Simulation summary

Within MACE-MPA-0 (machine-learned potential), Al4P2BiSb [Pmm2] (+2.4% uniaxial strain along [010]) (remark: without LO-TO splitting) is found to have a top optical phonon of 356 cm⁻¹.
Within GGA-PBEsol, gallium phosphide (remark: without LO-TO splitting) is found to have a top optical phonon of 357 cm⁻¹. Experiment gives GaP (F-43m) a highest zone-centre phonon of 366 cm⁻¹ (300 K, infrared reflectivity).
Mo3NbN4 (molybdenum niobium nitride) [Cmmm, #65] was studied in GGA-PBEsol (remark: without LO-TO splitting), where its top optical phonon equals 601 cm⁻¹.
In4P2AsSb [P-4m2] (-1.5% biaxial strain in the (001) plane) was studied in MACE-MPA-0 (machine-learned potential) (remark: without LO-TO splitting), where its top optical phonon equals 305 cm⁻¹.
CuAu-ordered InGaSb2 was studied in SevenNet-l3i5 (machine-learned potential) (remark: without LO-TO splitting), where its top optical phonon equals 178 cm⁻¹.
BaSnS2 (barium tin sulfide) [P21/c, #14] was studied in r²SCAN (remark: without LO-TO splitting), where its top optical phonon equals 291 cm⁻¹.
Within PBE+D2, rock-salt gallium nitride [Fm-3m, #225] ((001) biaxial strain, ε = -4.5%) (remark: without LO-TO splitting) is found to have a top optical phonon of 434 cm⁻¹. Experimentally, unstrained GaN (F-43m) has a highest zone-centre phonon of 552 cm⁻¹.
Sc3GaN4 [Cmmm] was studied in r2SCAN+SOC (remark: without LO-TO splitting), where its top optical phonon equals 681 cm⁻¹.
Within PBE+D3(BJ), zirconium molybdate [P-3m1, #164] ((0001) biaxial strain, ε∥ = +1.5%, ε⊥ = 0) (remark: without LO-TO splitting) is found to have a top optical phonon of 969 cm⁻¹.
B2 CoAl [Pm-3m] (-0.5% biaxial strain in the (110) plane) was studied in r²SCAN (remark: without LO-TO splitting), where its top optical phonon equals 358 cm⁻¹.
Within SevenNet-0 (machine-learned potential), ZrW2N3 [I4/mmm] (remark: without LO-TO splitting) is found to have a top optical phonon of 639 cm⁻¹.
Within SevenNet-l3i5 (machine-learned potential), YNbO4 [Imm2] (remark: without LO-TO splitting) is found to have a top optical phonon of 854 cm⁻¹. Experiment gives YNbO4 (M fergusonite (monoclinic), C2/c) a highest zone-centre phonon of 832 cm⁻¹ (Raman-active modes only, Raman spectroscopy).
ScIn2AlN4 (scandium indium aluminum nitride) [P3m1, #156] was studied in PET-MAD-S 1.6 (machine-learned potential) (remark: without LO-TO splitting), where its top optical phonon equals 743 cm⁻¹.
B2 WMo [Pm-3m] (-1.5% uniaxial strain along [111]) was studied in EAM (force field) (remark: without LO-TO splitting), where its top optical phonon equals 212 cm⁻¹.
InGa3Se3S [P3m1, #156] was studied in PET-MAD-S 1.6+D3(BJ) (machine-learned potential) (remark: without LO-TO splitting), where its top optical phonon equals 316 cm⁻¹.
Within GGA-PBEsol, Al3As2Sb [Imm2, #44] (uniaxial strain ∥ [010]: +1%) (remark: without LO-TO splitting) is found to have a top optical phonon of 348 cm⁻¹.